First-principles data

CaReF6 (R-3, no. 148) was studied in LDA, where its largest spin moment on one atom equals 2.159 μB.
stannite Cu2CdGeSe4 (I-42m) was studied in SOGGA, where its volume equals 22.4 Å³ per atom.
C6H2B2Cl2Se4 (P-1, no. 2) was studied in r2SCAN+D3(BJ)-ATM, where its computed band gap equals 3.23 eV.
HfTaS2Se2 (P-3m1) was studied in HSE06 (remark: doubtful: it includes the strain energy of another functional's geometry), where its energy of formation equals -1.30 eV per atom.
Within PET-OMat-S (machine-learned potential), Y2Zr2Rh3 (R-3m, no. 166) (under biaxial strain of -1% in the (0001) plane) is found to have an energy relative to the unstrained cell of 1.904 meV/atom and a mean in-plane stress, positive in tension of -1.412 GPa.
Within WC, K2MoOCl5 (I4mm) (remark: doubtful: it includes the strain energy of another functional's geometry) is found to have an energy of formation of -1.74 eV per atom.
TaPd3Si5 (Imm2, no. 44) was studied in r2SCAN, where its lattice constant a equals 4.074 Å, its lattice constant b equals 13.07 Å, its lattice constant c equals 5.607 Å, its density equals 7.123 g/cm³ and its mean distance to the nearest neighbour equals 2.489 Å.
Bi2O2Te (I4/mmm) (+4.5% shear strain between [100] and [001]) was studied in HSE06, where its mean distance to the nearest neighbour equals 2.506 Å, its shortest distance from Te to its first shell of neighbours equals 3.330 Å and its longest distance from Te to its first shell of neighbours equals 4.400 Å.
Within SevenNet-l3i5 (machine-learned potential), GeBi2Te4 (I-4m2, no. 119) (remark: without LO-TO splitting) is found to have a top optical phonon of 107 cm⁻¹. Experiment gives GeBi2Te4 (R-3m) a highest zone-centre phonon of 152 cm⁻¹ (single crystal, 300 K, Raman scattering).
Au3Cu2 (R-3m, no. 166) was studied in SevenNet-l3i5 (machine-learned potential), where its lowest optical phonon at the zone centre (negative if imaginary) equals 30.41 cm⁻¹.
Fe2AgAl3 (P4/mmm, no. 123) was studied in PBEsol, where its lowest optical phonon at the zone centre (negative if imaginary) equals 82.23 cm⁻¹.
Within PBEsol+D3(BJ), LaCl3 (P6_3/mmc, no. 194) is found to have a volume of 23.2 Å³ per atom.
Within PBEsol+DMFT, CaLaFe4Ge4 (P4/mmm) is found to have a largest lasting moment of a d shell in the paramagnet of 0.687 μB, a largest instantaneous moment of a d shell of 1.863 μB and a mass enhancement of the quasiparticles of 1.798.
Within r2SCAN, PbGe7SeTe7 (Cm, no. 8) (uniaxially strained by -1.5% along [100]) is found to have a lattice constant a of 14.91 Å, a lattice constant b of 4.216 Å, a lattice constant c of 14.62 Å, a density of 6.172 g/cm³, a mean distance to the nearest neighbour of 2.785 Å and a shortest distance from Pb to its first shell of neighbours of 3.063 Å.
Within LDA, AuInS2 (P4_2/m, no. 84) (remark: doubtful: it relaxed to a cell whose proportions differ from the given one's by over 8%) is found to have a volume of 25.7 Å³ per atom.
Within PBEsol, YCr2Ge2 (I4/mmm, no. 139) (7.5 GPa) is found to have a lattice constant a of 3.828 Å, a lattice constant c of 10.75 Å, a density of 7.131 g/cm³, a mean distance to the nearest neighbour of 2.521 Å and a mean distance from the Y site to its 16 nearest neighbours of 3.135 Å.